[SCAN] Ag2GeS2Te (Cmc21), +3% shear strain between [010] and [001]: calculated minimum direct band gap = 0.672 eV
[PBEsol] B2 CoFe, (110) in-plane biaxial strain of +1.2%: average volume per atom = 11.2 Å³/atom [measured: unstrained CoFe (Pm-3m): volume 11.66 Å³/atom (diffraction)]